compound; space group; measured; theory; volume [Å3/atom]
triclinic SnTiGeSiO8; P1; -; MACE-MPA-0 (machine-learned potential); 19.0
orthorhombic ordered Hf0.8Zr0.2C; Immm; -; rev-vdW-DF2; 12.5
monoclinic SnSSe; C2/m; -; PBE+D3(BJ); 24.1
Co2FeAl; Fm-3m; -; PET-OMat-S (machine-learned potential); 11.5
cubic ZnMn; Pm-3m; volume = 14.47 Å³/atom (diffraction); DFT-PBEsol; 12.7
monoclinic Cd2MgO3; Cm; -; DFT-PBEsol; 14.7
monoclinic ZnBaOSe; Pm; -; MACE-MPA-0 (machine-learned potential); 23.3
BaSrCu4O4; I-4m2; -; DFT-r2SCAN; 15.6
orthorhombic ZnCdMgTe3; Imm2; -; DFT-PBE; 33.1
monoclinic AlMgPO5; P21/c; -; MACE-MPA-0 (machine-learned potential); 12.8
trigonal MoWSeTe3; P3m1; -; rev-vdW-DF2; 24.1
orthorhombic TaHfSi; Amm2; -; DFT-PBE; 17.6